DFT results

| compound | space group | case | method | remark | result | observed |
|---|---|---|---|---|---|---|
| WSn$_2$S$_5$Se | Cm, monoclinic | - | rev-vdW-DF2 | - | DOS near E$_F$ (about ±0.2 eV) 0.239 states/eV per atom | - |
| Sc$_4$SiSe$_2$S | Fmmm, orthorhombic | - | r²SCAN+rVV10 | - | DOS near E$_F$ (about ±0.4 eV) 0.379 states/eV per atom | - |
| Hf$_4$MnRh$_3$ intermetallic | P4/mmm, tetragonal | +2.4% strain along [110], no Poisson relaxation | DFT (PBEsol) | - | DOS near E$_F$ (about ±0.2 eV) 0.724 states/eV per atom; uniaxial stress σ (positive in tension) 5.756 GPa | - |
| MAX-phase V$_2$GaC | - | - | DFT (PBEsol) | - | DOS near E$_F$ (about ±0.2 eV) 0.564 states/eV per atom | - |
| CIn$_4$Cl$_6$O | R3m, rhombohedral | - | rev-vdW-DF2 | - | average volume per atom 30.4 Å3/atom | - |
| Fe$_7$Ni intermetallic | P2/m, monoclinic | - | EAM (force field) | - | lowest zone-centre optic mode frequency (negative when imaginary) 73.46 1/cm | - |
| CoCu intermetallic | P$\bar{3}$m1, trigonal | at 10 gigapascals | rSCAN | - | net spin moment 0.89 μB/atom | - |
| HfNb$_2$Si$_2$C$_5$ | P3m1, trigonal | - | WC | doubtful: it includes the strain energy of another functional's geometry | formation energy per atom 0.02 eV per atom | - |
| tin selenide (SnSe$_2$) | R$\bar{3}$m, rhombohedral | - | r2SCAN meta-GGA | - | computed band gap 0.57 eV | SnSe2 (P-3m1): band gap 1.31 eV (indirect absorption edge at 5-300 K) |
| ordered Ta$_{1.5}$Nb$_{1.5}$W | Imm2, orthorhombic | at 12 gigapascals | r2SCAN meta-GGA | - | cell length a 3.200 Å; lattice constant b 4.571 Å; lattice constant c 18.12 Å; crystal density 14.91 g/cc; mean nearest-neighbour distance 2.751 Å; shortest Ta nearest-neighbour distance 2.772 Å | - |
| BiS2 | C2/m | - | rev-vdW-DF2 | - | computed band gap 0.97 eV | optical gap 1.1 eV (at an unstated temperature, by UV-Vis-NIR spectroscopy) |
| potassium neptunium telluride (KNp$_2$Te$_6$) | Immm, orthorhombic | (001) plane strained biaxially by +2% | vdW-DF2 | doubtful: the k-mesh, or the interpolation on it, may be too coarse | largest on-site spin moment 3.387 μ_B | - |
| LaTaN$_2$O | Fmmm, orthorhombic | - | HSE06 hybrid DFT | doubtful | electron effective mass 0.37 m₀ | - |
| rock-salt HgS | Fm-3m | - | vdW-DF-cx | - | formation energy per atom -0.36 eV per atom | HgS (α (cinnabar), P3121): formation enthalpy -58.2 kJ/mol (298 K) |
| vanadium niobium oxide (VNbO$_5$) | P4/nmm, tetragonal | uniaxial strain ε = +0.75% along [100] | rev-vdW-DF2 | - | hole effective mass (harmonic mean over directions) 2.324 m₀; ΔE vs. the undeformed cell 0.323 meV per atom; uniaxial stress σ (positive in tension) 1.002 GPa | - |
| CoPt3 | Pm-3m | +1.5% uniaxial strain along [110], other dimensions held | r2SCAN meta-GGA | - | net spin moment 0.85 μB/atom | unstrained Co0.25Pt0.75 (Pm-3m): saturation moment per atom 0.7 μB |